First-principles data

With r2SCAN meta-GGA, we obtain for intermetallic Y₂Ag₅Al₅ (Pmmm) an elastic constant (C11) of 197 GPa, an elastic constant (C12) of 55.7 GPa, an elastic constant (C13) of 65.4 GPa, an elastic constant (C22) of 176 GPa, an elastic constant (C23) of 56.0 GPa and an elastic constant (C33) of 170 GPa. With r2SCAN+rVV10, we obtain for potassium cerium neptunium selenide (K₃CeNp₂Se₆) (C2/m) a magnetisation of 0.29 T. Calculations on La2RhIr3Ge4 (P-4m2) with r2SCAN meta-GGA yield a bulk modulus of 157 GPa. Calculations on intermetallic Hf₅Sn₂ (Cmcm) with r2SCAN meta-GGA yield a nearest neighbours (Hf–Sn) of 2.90 Å and a nearest neighbours (Hf–Hf) of 2.95 Å. With r2SCAN meta-GGA, we obtain for promethium rhenium oxide (Pm₆ReO₁₂) (R3̄) a sizes of spin moments without 4f moments (with spin-orbit coupling, Re) of 0.38 μB and a net spin moment without 4f moments (with spin-orbit coupling) of 0.77 μB per formula unit. Calculations on calcium lanthanum bismuth oxide (CaLaBiO) (P4/nmm) with r2SCAN+rVV10 yield a field gradient Vzz (Ca) of -3.74 ×10²¹ V/m², a field gradient's asymmetry (Ca) of 0.00, a quadrupole coupling size (Ca) of 3.68 MHz, a highest NQR line (Ca) of 0.790 MHz, a field gradient Vzz (La) of 9.44 ×10²¹ V/m² and a field gradient's asymmetry (La) of 0.00. With r2SCAN+rVV10, we obtain for Sc6Sn2BiTe3 (C2/m) a mean Bader basin volume (Sc) of 12.6 Å³, a mean Bader basin volume (Sn) of 38.3 Å³, a mean Bader basin volume (Bi) of 39.3 Å³ and a mean Bader basin volume (Te) of 38.8 Å³. With r2SCAN+SOC, we obtain for strontium lead telluride (SrPbTe₂) (R3̄m) a valence spin splitting of 0.00 meV, a valence spin splitting coefficient α of 0.00 eV Å, a conduction spin splitting of 0.00 meV and a conduction spin splitting coefficient α of 0.00 eV Å. Calculations on RbNpVCl6 (P-31c) with r2SCAN+U+rVV10 yield a nearest neighbours (V–Cl) of 2.51 Å, a nearest neighbours (Np–Cl) of 2.74 Å and a nearest neighbours (Rb–Cl) of 3.23 Å. Calculations on platinum zinc boride (Pt₆Zn₂B) (Fm3̄m) with r2SCAN meta-GGA yield a colour CIELAB (L*) of 85, a colour CIELAB (a*) of 3, a colour CIELAB (b*) of 4 and a colour CIELAB (C*) of 5. With r2SCAN+rVV10, we obtain for rubidium thallium neptunium chloride (RbTl₂NpCl₈) (P2/m) a magnetic moment of 0.2 μB per atom. With r2SCAN meta-GGA, we obtain for yttrium molybdenum germanide (Y₂Mo₃Ge₄) (Pnma) an electrons per atom (filled shells, Y 4d) of 2.2, a band centre from the Fermi level (filled shells, Y 4d) of -2.98 eV, an electrons per atom (filled shells, Mo 4d) of 5.4, a band centre from the Fermi level (filled shells, Mo 4d) of -2.47 eV, an electrons per atom (filled shells, Ge 4s) of 1.3 and a band centre from the Fermi level (filled shells, Ge 4s) of -9.48 eV. With r2SCAN meta-GGA, we obtain for lanthanum palladium gold phosphide (La₂Pd₃AuP₄) (P4̄m2) a wavelength (dip in reflectance) of 650 nm and a reflectance (dip in reflectance) of 42 %. Calculations on titanium vanadium nitride (Ti₄VN) (Cmc2₁) with r2SCAN meta-GGA yield a states at the Fermi level per eV per atom of its element (Ti 3d) of 0.76, a states at the Fermi level per eV per atom of its element (V 3d) of 0.81 and a states at the Fermi level per eV per atom of its element (N 2p) of 0.042. Calculations on intermetallic Sc₅Mg₂Ni₂Au (P4/mbm) with r2SCAN meta-GGA yield a states at the Fermi level per eV per atom of its element (Sc 3d) of 0.80, a states at the Fermi level per eV per atom of its element (Ni 3d) of 0.12 and a states at the Fermi level per eV per atom of its element (Au 5d) of 0.046. Calculations on Pt2AlO6 (Pnnm) with r2SCAN meta-GGA yield a site moments (Pt) of 0.14 μB. With r2SCAN+U+rVV10, we obtain for CrI2Br (C2/m) a sizes of spin moments (with spin-orbit coupling, Cr) of 3.05 μB and a net spin moment (with spin-orbit coupling) of 3.02 μB per formula unit. With r2SCAN meta-GGA, we obtain for scandium iridium oxide (Sc₃IrO) (R3̄c) a nearest neighbours (Sc–O) of 2.21 Å and a nearest neighbours (Sc–Ir) of 2.58 Å. Calculations on intermetallic HfCu₄Zn (F4̄3m) with r2SCAN meta-GGA yield a shear modulus of 71.9 GPa, a Young's modulus of 187 GPa, a Poisson ratio of 0.30, a density of 10.3 g/cm³, a hydrostatic bulk modulus of 154 GPa and a universal anisotropy index of 0.26. With r2SCAN meta-GGA, we obtain for BiIn2RuO8 (Cmmm) a bulk over shear modulus of 2.51, a longitudinal sound speed of 6.01 km/s, a transverse sound speed of 3.06 km/s, a mean sound speed of 3.43 km/s, a Debye temperature of 439 K and a minimum lattice thermal conductivity of 1.2 W/(m K). Calculations on rubidium gold phosphide (RbAuP) (Cmce) with HSE06 hybrid DFT yield a computed least direct gap of 1.82 eV, a computed band gap with spin-orbit coupling of 1.24 eV and a computed least direct gap with spin-orbit coupling of 1.83 eV. Calculations on intermetallic Cs₂CaCdBi₂ (P4̄m2) with r2SCAN+rVV10 shifted to the HSE06 gap yield a refractive index at long wavelengths of 3.03, an electronic permittivity of 9.20, a refractive index at 589 nm of 3.71, a birefringence at long wavelengths of 0.181, a birefringence at 589 nm of 0.056 and an onset of direct absorption at 1 per μm of 0.91 eV. With r2SCAN meta-GGA, we obtain for silver chromium titanium sulfide (AgCrTiS₄) (P2/m) a bulk over shear modulus of 2.74, a longitudinal sound speed of 4.73 km/s, a transverse sound speed of 2.34 km/s, a mean sound speed of 2.63 km/s, a Debye temperature of 293 K and a minimum lattice thermal conductivity of 0.73 W/(m K). Calculations on Cs6TiS4 (P63mc) with r2SCAN+rVV10 yield a nearest neighbours (Ti–S) of 2.38 Å and a nearest neighbours (Cs–S) of 3.48 Å. Calculations on magnesium iron nickel boride (Mg₂FeNi₅B₂) (P4/mbm) with r2SCAN meta-GGA yield a plasma frequency of 4.11 eV, a rms Fermi velocity of 3.77 ×10⁵ m/s, a resistivity times mean free path of 12.5 ×10⁻¹⁶ Ω m², a lowest plasma frequency of 3.28 eV, a highest plasma frequency of 5.41 eV and a resistivity times mean free path along best axis of 8.00 ×10⁻¹⁶ Ω m². Calculations on intermetallic Mg₂Ag₃Zn₃ (Pmmm) with r2SCAN meta-GGA yield a states at the Fermi level of 0.24 per eV per atom. Calculations on ZnAlON (Pca2₁) with r2SCAN meta-GGA yield a formation energy of -1.6 eV per atom. With HSE06 hybrid DFT, we obtain for KGe(CO3)(PO4) (P21) a computed least direct gap of 6.32 eV and a computed band gap with spin-orbit coupling of 6.29 eV. Calculations on Ca3TeS2 (Immm) with r2SCAN+SOC yield a r2SCAN gap with the coupling of 1.89 eV. With GW (G₀W₀@r2SCAN), we obtain for BaSr3Ti4O12 (I4mm) a quasiparticle weight at valence top of 0.74, a quasiparticle weight at conduction bottom of 0.75 and a computed band gap with spin-orbit coupling of 3.62 eV. When Ba0.25Sr0.75TiO3 (alloy, Pm-3m) is measured, the band gap is 3.4 eV (film, UV-vis spectrophotometry). Calculations on intermetallic Sr₆AgGa (I4/mmm) with r2SCAN meta-GGA yield a formation energy of -0.2 eV per atom. With r2SCAN meta-GGA, we obtain for CaLa2Sn5 (Cmcm) a unscreened plasma energy of free electrons of 2.27 eV, a lowest plasmon of 13.01 eV, a plasmonic quality −ε1/ε2 at 633 nm of 0.12, a sunlight absorbed by an opaque piece of 41 %, a daylight through a 10 nm film of 20 % and a width of hyperbolic range of 0.00 eV.